[PET-OMat-S (machine-learned potential)] Mg2Pb (magnesium plumbide) (Fm-3m, cubic), -0.75% (001) biaxial strain (remark: without LO-TO splitting): highest phonon wavenumber at q = 0 (without LO–TO splitting) = 200 1/cm
[GGA-PBEsol] Pb3SeTe2 (P-3m1, trigonal) (remark: without LO-TO splitting): highest phonon wavenumber at q = 0 (without LO–TO splitting) = 130 1/cm
[PET-OMat-S (machine-learned potential)] Cd3PbTe4 (Amm2, orthorhombic) (remark: without LO-TO splitting): highest phonon wavenumber at q = 0 (without LO–TO splitting) = 128 1/cm
[PBE+D3] ordered CdS0.5Se0.5 (R3m, rhombohedral), +1.5% (0001) biaxial strain (remark: without LO-TO splitting): highest phonon wavenumber at q = 0 (without LO–TO splitting) = 255 1/cm
[MACE-MPA-0 (machine-learned potential)] Zr4MoN5 (R-3m) (remark: without LO-TO splitting): highest phonon wavenumber at q = 0 (without LO–TO splitting) = 458 1/cm
[PET-OMAD-S+D3(BJ) (machine-learned potential)] Cd6S2Se3Te (P3m1, trigonal) (remark: without LO-TO splitting): highest phonon wavenumber at q = 0 (without LO–TO splitting) = 295 1/cm
[MACE-MPA-0 (machine-learned potential)] ordered PbS0.5Se0.5 (P4/mmm, tetragonal), +2% [001] uniaxial strain (remark: without LO-TO splitting): highest phonon wavenumber at q = 0 (without LO–TO splitting) = 80 1/cm
[LDA] B2NP (P-6m2, hexagonal) (remark: without LO-TO splitting): highest phonon wavenumber at q = 0 (without LO–TO splitting) = 1371 1/cm
[PBE+D3(BJ)] SrAgAs (P6_3/mmc, hexagonal) (remark: without LO-TO splitting): highest phonon wavenumber at q = 0 (without LO–TO splitting) = 183 1/cm
[rVV10] BAs (boron arsenide) (Fmm2, orthorhombic) (remark: without LO-TO splitting): highest phonon wavenumber at q = 0 (without LO–TO splitting) = 805 1/cm; vs measured: BAs (zinc blende, F-43m): highest zone-centre phonon = 698 cm⁻¹ (single crystal, 294 K, Raman spectroscopy)
[PBE+D3(BJ)] ordered SnSe1.25S0.75 (Cm, monoclinic) (remark: without LO-TO splitting): highest phonon wavenumber at q = 0 (without LO–TO splitting) = 295 1/cm
[PBE+rVV10L] BAlN2 (P3m1) (remark: without LO-TO splitting): highest phonon wavenumber at q = 0 (without LO–TO splitting) = 1006 1/cm
[PET-MAD-S 1.6 (machine-learned potential)] α-quartz silica (P3_221, trigonal) (remark: without LO-TO splitting): highest phonon wavenumber at q = 0 (without LO–TO splitting) = 1114 1/cm; vs measured: highest zone-centre phonon = 1157 cm⁻¹ (1.5 K, infrared reflectivity fit)
[GGA-PBE] Mg6Zn2PN (P4/mmm) (remark: without LO-TO splitting): highest phonon wavenumber at q = 0 (without LO–TO splitting) = 641 1/cm
[r²SCAN] InN (indium nitride) (remark: without LO-TO splitting): highest phonon wavenumber at q = 0 (without LO–TO splitting) = 574 1/cm; vs measured: InN (F-43m): highest zone-centre phonon = 457 cm⁻¹ (film, Raman scattering)
[LDA] AlGaO3 (R32, rhombohedral) (remark: without LO-TO splitting): highest phonon wavenumber at q = 0 (without LO–TO splitting) = 723 1/cm
[MACE-MPA-0 (machine-learned potential)] Zr4NbN5 (R-3m, rhombohedral) (remark: without LO-TO splitting): highest phonon wavenumber at q = 0 (without LO–TO splitting) = 473 1/cm
[PET-MAD-S 1.6 (machine-learned potential)] Al3PAs2 (I-4m2, tetragonal) (remark: without LO-TO splitting): highest phonon wavenumber at q = 0 (without LO–TO splitting) = 428 1/cm
[GGA-PBE] In2MoO6 (P4_2/mnm, tetragonal) (remark: without LO-TO splitting): highest phonon wavenumber at q = 0 (without LO–TO splitting) = 766 1/cm
[PET-OMAD-S (machine-learned potential)] TiVMoC2 (R3m, rhombohedral) (remark: without LO-TO splitting): highest phonon wavenumber at q = 0 (without LO–TO splitting) = 695 1/cm
[GGA-PBEsol] SnS (tin monosulfide), freestanding sheet (remark: without LO-TO splitting): highest phonon wavenumber at q = 0 (without LO–TO splitting) = 298 1/cm
[EAM (force field)] Fe2CoNi (P2/m) (remark: without LO-TO splitting): highest phonon wavenumber at q = 0 (without LO–TO splitting) = 314 1/cm
[MACE-MPA-0 (machine-learned potential)] As2STe2, sheet (remark: without LO-TO splitting): highest phonon wavenumber at q = 0 (without LO–TO splitting) = 239 1/cm
[SevenNet-0 (machine-learned potential)] hcp cobalt (P6_3/mmc, hexagonal) (remark: without LO-TO splitting): highest phonon wavenumber at q = 0 (without LO–TO splitting) = 266 1/cm
[PET-OMat-S (machine-learned potential)] AgLiS (Cmcm, orthorhombic) (remark: doubtful: it relaxed to a cell whose proportions differ from the given one's by over 8%; without LO-TO splitting): highest phonon wavenumber at q = 0 (without LO–TO splitting) = 391 1/cm
[GGA-PBE] NaCl-type thallium iodide, -0.5% (001) biaxial strain (remark: without LO-TO splitting): highest phonon wavenumber at q = 0 (without LO–TO splitting) = 44 1/cm; vs measured: unstrained TlI (CsCl type, Pm-3m): zone-centre TO phonon = 53 cm⁻¹ (infrared absorption)
[LDA] 1T-titanium diselenide, +3% (0001) biaxial strain (remark: without LO-TO splitting): highest phonon wavenumber at q = 0 (without LO–TO splitting) = 294 1/cm
[PET-MAD-S 1.6 (machine-learned potential)] W2MoO9 (Cmmm, orthorhombic) (remark: without LO-TO splitting): highest phonon wavenumber at q = 0 (without LO–TO splitting) = 927 1/cm
[GGA-PBE] BiGaO3 (R-3c, rhombohedral) (remark: without LO-TO splitting): highest phonon wavenumber at q = 0 (without LO–TO splitting) = 643 1/cm
[PET-OMat-S (machine-learned potential)] ZnO (F-43m), -1.5% biaxial strain in the (111) plane, other dimensions held (remark: without LO-TO splitting): highest phonon wavenumber at q = 0 (without LO–TO splitting) = 387 1/cm; vs measured: ZnO (P63mc): highest zone-centre phonon = 552 cm⁻¹ (the silent B1 mode, at 10 K, by inelastic neutron scattering, on a single crystal)
[GFN1-xTB (tight binding)] ordered AlAs0.25P0.75 (P-43m, cubic), +0.75% (111) biaxial strain (remark: without LO-TO splitting): highest phonon wavenumber at q = 0 (without LO–TO splitting) = 376 1/cm
[GGA-PBEsol] HfS3 (hafnium trisulfide), freestanding sheet (remark: without LO-TO splitting): highest phonon wavenumber at q = 0 (without LO–TO splitting) = 505 1/cm